Simulation summary

| crystal | space group | system | functional | remark | result | lab value |
|---|---|---|---|---|---|---|
| Sc2SnTe4 | - | two-dimensional crystal | r2SCAN+SOC | - | calculated smallest direct gap 1.044 eV | - |
| orthorhombic ordered CsCl0.25Br0.75 | Cmmm | - | DFT (PBE) | - | electron effective mass 0.33 electron masses | - |
| tetragonal PtK2Br4 | P4/mmm | - | DFT (PBE) | - | lattice constant a 7.499 Å; lattice constant c 4.481 Å; density 3.907 g/cm³; mean distance to the nearest neighbour 2.754 Å; shortest distance from Br to its first shell of neighbours 2.466 Å; longest distance from Br to its first shell of neighbours 2.466 Å | a = 7.35, c = 4.326 Å (cell quoted from ICSD 6063) |
| wurtzite LiBr | P6_3mc | - | DFT (PBEsol) | - | lowest optical phonon at the zone centre (negative if imaginary) 43.13 cm⁻¹; mean electronic relative permittivity 2.845; long-wavelength refractive index (mean over directions) 1.687; birefringence (extraordinary less ordinary index) 0.012 | LiBr (Fm-3m): electronic permittivity = 3.22 (square of refractive index), refractive index = 1.784 (at 589 nm, 298 K) |
| cubic NbVNa2O6 | Fm-3m | - | DFT (PBEsol) | doubtful | hole mass (harmonic mean over directions) 1.568 m_e | - |
| ZrS2 | - | sheet | DFT-LDA | - | electron affinity 5.53 eV | - |
| monoclinic CuSnO2 | Pm | - | MACE-MPA-0 (machine-learned potential) | - | lowest optical phonon at the zone centre (negative if imaginary) 55.79 cm⁻¹ | - |
| hexagonal InSc2 | P6_3/mmc | - | SCAN | - | density of states within about 0.2 eV of the Fermi level 1.375 states/eV per atom | - |